Nb$_2$LiSe$_4$ (P$\bar{3}$m1)
functional: DFT (PBEsol)
ω$_{ln}$: 16.7 meV
intrinsic London penetration depth: 99 nm
clean-limit coherence length: 107 nm
spread of SC gap Δ(k) over the FS: 57 %
λ$_{ep}$⟨(ħω)²⟩: 236 meV²

ZrTe (P-6m2)
functional: r2SCAN+rVV10
mean absorption cross section per unit volume of a small sphere in water at wavelengths from 400 to 700 nm: 12.9 μm² per μm³

YNb4TcRu4 (R-3m)
functional: anisotropic Eliashberg theory in PBEsol
T$_c$ obtained by solving the anisotropic Eliashberg equations: 14.3 K

Ga$_2$Dy$_2$As (R$\bar{3}$m)
functional: PET-OMat, Reuss's bound at 300 K (on a structure that the potential relaxed and DFT didn't)
Reuss-averaged bulk modulus B$_R$ at room temperature (ML potential): 68 GPa

alpha-silicon nitride (P31c), temperature: 300, bands: hse06, carriers: electrons, doping: 19
functional: strained cells' levels (r2SCAN, without spin-orbit coupling)
deformation potential Ξ of the conduction band: 3.1 eV

Ru$_3$CeC (Pm$\bar{3}$m)
functional: r2SCAN meta-GGA
total magnetic moment per atom: 0.00 μB/atom

Ga$_3$NiY$_2$ (P3m1)
functional: r2SCAN, from the optical spectrum
free-carrier plasma energy: 3.03 eV

CsIn(OH)4 (C2)
functional: r2SCAN meta-GGA
remark: without LO-TO splitting
ω$_{max}$(Γ): 3745 1/cm

AlKSi (P4/nmm)
functional: DFT (PBEsol)
ρ(300 K): 69.7 μΩ·cm

Al$_2$Pd$_2$Sr (I4/mmm)
functional: r2SCAN meta-GGA
mean interband contribution to Im ε between 800 and 2500 nm: 31.8
mean absorption cross section per unit volume of a small sphere in water at wavelengths from 700 to 1350 nm: 3.7 μm² per μm³
mean absorption cross section per unit volume of a small sphere in water at wavelengths from 400 to 700 nm: 43.8 μm² per μm³

Pb$_2$IBr$_2$Cl (Pmc2$_1$)
functional: r2SCAN meta-GGA
r2SCAN electronic dielectric constant: 5.91

(110)-oriented BiSnNb$_6$ surface (Pm$\bar{3}$)
functional: DFT (PBEsol)
surface energy per unit area: 2.12 J/m^2

Zn$_4$HgO$_5$ (C2/c)
functional: r2SCAN meta-GGA
atomic volume: 13.0 Å³ per atom

CuS (F-43m)
functional: r2SCAN meta-GGA
ρ$_{calc}$: 4.59 g cm⁻³
energy relative to competing phases: 14 meV/atom
density of states at the Fermi level: 0.83 per eV per atom
measured: CuS (P63/mmc): density 4.64 g/cm³ (298 K)

V$_2$Tl$_2$Cs$_2$O$_7$ (P$\bar{3}$m1)
functional: r2SCAN with spin-orbit coupling
r2SCAN spin splitting at the valence band maximum: 0.000 meV
α$_R$ (VBM, r2SCAN): 0.00 eV Å
CB-edge spin splitting Δ$_c$ from r2SCAN: 0.000 meV
Rashba parameter at the conduction band minimum (r2SCAN): 0.00 eV Å
valley splitting energy at the top of the valence band with the r2SCAN meta-GGA: 0.000 meV

Be2ThTe2Se2 (Cccm)
functional: r2SCAN meta-GGA
total magnetic moment per atom: 0.00 μB/atom

Li2Pb2Te3 (P-3m1)
functional: r2SCAN meta-GGA
heat of formation: -0.74 eV/atom

Zn$_5$Ni$_3$ (P4/mmm)
functional: r2SCAN meta-GGA
heat of formation: -0.20 eV/atom

HfInS$_2$ (R$\bar{3}$m)
functional: r2SCAN meta-GGA
ρ$_{calc}$: 6.17 g cm⁻³
energy relative to competing phases: 79 meV/atom
atomisation energy per atom: 4.94 eV/atom
density of states at the Fermi level: 0.46 per eV per atom

LiSb$_3$O$_4$I$_2$ (P1)
functional: r2SCAN meta-GGA
heat of formation: -1.25 eV/atom

Ga$_2$Li$_4$Si$_2$O$_9$ (P1)
functional: r2SCAN meta-GGA
total magnetic moment per atom: 0.00 μB/atom

WSrBa$_2$O$_6$ (R$\bar{3}$)
functional: r2SCAN+rVV10
total magnetic moment per atom: 0.00 μB/atom

CaWO4 (I41/a)
functional: r2SCAN meta-GGA
minimum direct band gap in r2SCAN (starting point of the model): 4.60 eV

LiCaNi2N2 (P-4m2)
functional: r2SCAN meta-GGA
total magnetic moment per atom: 0.00 μB/atom

Cs2Te3 (Cmc21)
functional: r2SCAN, on the structure from r2SCAN+rVV10, of the electrons alone
index of refraction computed with r²SCAN: 2.736
birefringence calculated with r²SCAN: 1.215

BeKSb (P$\bar{6}$m2)
functional: r2SCAN, under hydrostatic pressure
B (hydrostatic compression): 31 GPa

Ti(N$_3$)Cl$_3$ (titanium azide trichloride) (P$\bar{1}$)
functional: r2SCAN, with a core hole
mean N 1s BE (with core hole): 398.80 eV
span of 1s XPS binding energies over all nitrogen sites: 4.32 eV

Ag$_3$P$_{16}$I$_3$ (Pmn2$_1$)
functional: r2SCAN meta-GGA
effective mass of electrons: 0.29 m0

Ti6In2H (P-3m1)
functional: r2SCAN meta-GGA
heat of formation: -0.24 eV/atom

CaTaN2 (Fd-3m)
functional: r2SCAN meta-GGA
heat of formation: -1.42 eV/atom
measured: CaTaN2 (R-3m): formation enthalpy -643.7 kJ/mol, or -1.668 eV/atom (powder, high-temperature oxide melt drop solution calorimetry)

Sr$_{14}$C$_{38}$P$_7$ (P$\bar{3}$)
functional: r2SCAN meta-GGA
total magnetic moment per atom: 0.00 μB/atom

CuSH (R3m)
functional: r2SCAN+rVV10
ρ$_{calc}$: 3.86 g cm⁻³
energy relative to competing phases: 84 meV/atom
atomisation energy per atom: 3.30 eV/atom